Crystal	Space group	System	Functional	Remark	Result	observed
cubic TiBaO$_3$	-	optimized from Pm-3m input geometry	LDA	-	atomic volume 12.2 Å³/atom	volume 12.86 Å³/atom (diffraction)
rocksalt MgO	-	(001)-plane biaxial strain: -2.4%, cell clamped out of plane	PBE	without LO-TO splitting	highest Γ-point phonon frequency 445 1/cm	unstrained MgO (rocksalt, Fm-3m): highest zone-centre phonon 396.5 cm⁻¹ (single crystal, 295 K, infrared reflectance)
NaZnAs	P4/nmm	-	PBEsol	-	theoretical VBM–CBM gap 0.42 eV	-
NbSiC$_2$	P6$_3$mc	-	PET-OMat-S (machine-learned potential)	-	Hill-averaged shear modulus G$_H$ 80.08 GPa; Young's modulus (Voigt–Reuss–Hill average) 209.8 GPa; elastic tensor component C$_{11}$ 321.0 GPa; elastic tensor component C$_{12}$ 112.8 GPa; elastic tensor component C$_{13}$ 109.6 GPa; elastic tensor component C$_{33}$ 355.1 GPa	-
Li8SnO6	P63cm	-	PBEsol	-	theoretical direct band gap 2.321 eV	-
zincblende GaAs	F-43m	biaxial ε$_∥$ = +2%, (001) plane	r2SCAN	-	atomic volume 23.2 Å³/atom	unstrained GaAs (F-43m): volume 22.59 Å³/atom (diffraction)
SiC	Cm	-	PBE	-	enthalpy of formation 0.44 eV atom⁻¹	SiC (phase not stated): formation enthalpy -15 kcal/mol (298 K)
SrC$_2$N$_2$S$_2$	C2/c	-	PBEsol	-	unit-cell edge length a 9.924 Å; b-axis lattice constant 6.518 Å; lattice parameter c 8.010 Å; D$_{calc}$ 2.612 g cm⁻³; average nearest-neighbor distance 1.520 Å; interaxial angle β in the conventional cell 90.77 deg	a = 9.855, b = 6.629, c = 8.196 Å (diffraction, on the paper's own axes)
InLaO$_3$	R-3c	-1% [0001] uniaxial strain	PBEsol	-	mean lateral strain ε$_{lat}$ 0.226 %	-
cubic double perovskite GaSr$_2$SbO$_6$	-	-	PBEsol	-	electron effective mass 0.20 m₀	-
In2Al5	R-3m	-1.2% uniaxial strain along [11-20]	PBE	-	mean density of states in a window of roughly ±0.2 eV centred on E$_F$ 0.428 states/eV per atom; strain energy -0.311 meV/atom; tension-positive uniaxial stress 0.099 GPa	-
C$_2$Ge$_3$Si$_7$	Cm	-	GFN1-xTB (tight binding)	-	lowest zone-center optical phonon frequency (negative if imaginary) -707.4 1/cm	-
face-centered cubic Pd	-	-	PBE	-	bulk elastic modulus 169 GPa	bulk modulus 193 GPa (fcc, 298 K, from elastic constants)
SnVSe$_4$	P2/m	-	LDA	-	mean density of states in a window of roughly ±0.2 eV centred on E$_F$ 0.575 states/eV per atom; spin polarization near the Fermi level 17.68 %; highest spin moment of any atom 0.522 μ_B	-
rocksalt ZrN	-	-	PBEsol	without LO-TO splitting	highest Γ-point phonon frequency 501 1/cm	-
Sn$_2$ThO$_6$	P-31m	-	r2SCAN	-	enthalpy of formation -2.57 eV atom⁻¹	-
NiAs-type VP	P6$_3$/mmc	-	r2SCAN	-	mean density of states in a window of roughly ±0.2 eV centred on E$_F$ 0.616 states/eV per atom	-
TaNbN2	Imm2	-	r2SCAN	-	unit-cell edge length a 2.945 Å; b-axis lattice constant 11.52 Å; lattice parameter c 5.101 Å; D$_{calc}$ 11.59 g cm⁻³; average nearest-neighbor distance 2.220 Å	-
InGaTeSe	Ima2	+1% uniaxial strain along [100]	PBEsol	-	strain energy 0.535 meV/atom; tension-positive uniaxial stress 0.661 GPa	-
Al$_3$PAs$_2$	Imm2	-	PBE	-	directional harmonic mean hole mass ⟨1/m$_h$*⟩⁻¹ 0.268 m₀; Hill-averaged shear modulus G$_H$ 42.15 GPa; Young's modulus (Voigt–Reuss–Hill average) 105.9 GPa; isotropic Poisson ratio (VRH) 0.256; H$_V$ (empirical estimate) 6.365 GPa	-
FeNi$_3$	Pmmn	-	PBEsol	-	longest Fe bond length in the first coordination shell 2.473 Å	-
Y$_2$GeSiO$_7$	Cm	-	MACE-MPA-0 (machine-learned potential)	-	Hill-averaged shear modulus G$_H$ 50.30 GPa; Young's modulus (Voigt–Reuss–Hill average) 133.3 GPa; isotropic Poisson ratio (VRH) 0.325; isotropic aggregate V$_P$ 6.781 km/s; transverse acoustic velocity v$_T$ in polycrystalline form 3.453 km/s; Debye temperature Θ$_D$ from the average sound velocity 478.3 K	-
NbYN$_2$S	P-6m2	+0.5% [0001] uniaxial strain	PBEsol	-	strain energy 0.180 meV/atom; tension-positive uniaxial stress 0.880 GPa	-
Ti3VC2N2	R3m	-	PET-MAD-S 1.6 (machine-learned potential)	-	atomic volume 9.6 Å³/atom	-